crystal	space group	system	method	remark	result	measured
Nb5Ta4	I4/mmm	-	MACE-MPA-0 (machine-learned potential)	-	formation energy from the elements -0.01 eV per atom	-
Ir2S3	Pbcn	Co at the Ir position, 1 in 16	HSE06	-	calculated widest band gap in the vicinity of the Fermi level 1.420 eV; calculated occupied-unoccupied gap 1.420 eV	-
Mo4Ta4W3	C2/m	-	HSE06	doubtful: it includes the strain energy of another functional's geometry	formation energy from the elements -0.10 eV per atom	-
La2O12W3	C2/c	Ru at the W position (4-fold site), 1 in 6	TM	-	total magnetization of the cell 2 μ_B; maximum spin magnetic moment on a single atom 1.058 μ_B	-
Cd4Hg2Se5Te	P3m1	-	HSE06	-	calculated widest band gap in the vicinity of the Fermi level 0.336 eV; calculated occupied-unoccupied gap 0.336 eV	-
Ca3GeIn3Pd2	P-62m	(10-10) facet, 13.1 Å film	HSE12s	-	calculated energy band gap 0.00 eV	-
SrPdF6	R-3m	(11-20) surface, 10.9 Å film	HSE06	-	ionization potential 10.18 eV	-
ordered In0.75Ga0.25P	I-42m	(100) facet, 8.7 Å film	r²SCAN	-	ionization potential 5.48 eV	-
MnAl12	Im-3	Bi substituting for Mn, 1 in 4	r²SCAN	-	N(E) within ~0.4 eV of E_F 0.361 states/eV per atom	-
chalcopyrite BCuS2	-	Fe at the B position, 1 in 8	HSE06	doubtful	calculated widest band gap in the vicinity of the Fermi level 1.417 eV	BCuS2 (I-42d): optical gap = 3.61 eV (at an unstated temperature, by diffuse reflectance, on a powder)
Cd3Se2Te	I-4m2	neutral O at an interstitial site, 30-atom cell, from the pure elements	PBEsol	-	defect formation energy 0.00 eV	-
Cs2PtCl2Br2	Pmm2	-	PET-OMat-S (machine-learned potential)	-	polycrystalline shear modulus in the Voigt-Reuss-Hill approximation 4.91 GPa; Hill Young's modulus E_H 12.32 GPa; Poisson's ratio (Hill) 0.255; isotropic aggregate V_P 1.956 km s⁻¹; transverse elastic wave velocity in the polycrystal 1.121 km s⁻¹; Debye temperature from elastic wave velocities 106.6 K	-